Simulation summary

crystal	symmetry	case	theory	remark	calculated bandgap energy [eV]	experiment
NaNbS$_2$	P6$_3$/mmc	uniaxial strain ε = -1.5% along [0001]	PBE0@PBE	-	1.66	-
BaSe3	P-421m	-	HSE	-	1.79	band gap = 1.6 eV (powder, optical absorption edge)
CaMg$_2$Sb$_2$	P$\bar{3}$m1	at p = 3 GPa	GLLB-SC	-	1.51	-
famatinite-type In$_{0.25}$Ga$_{0.75}$P	I$\bar{4}$2m	-	HSE06@PBE	-	2.20	-
BaScGeH	P$\bar{6}$m2	-	B3LYP	doubtful: the step to a band edge, which was taken from another method's bands, may not hold here	0.50	-
ordered In$_{0.5}$Sc$_{0.5}$N	P$\bar{4}$m2	-	GGA-PBEsol	-	1.24	-
ScC2	P6/mmm	-	revPBE	-	0.00	-
c-BN	-	-	GW (G0W0 from PBE)	-	6.04	band gap = 6.0 eV (cubic (zincblende), indirect)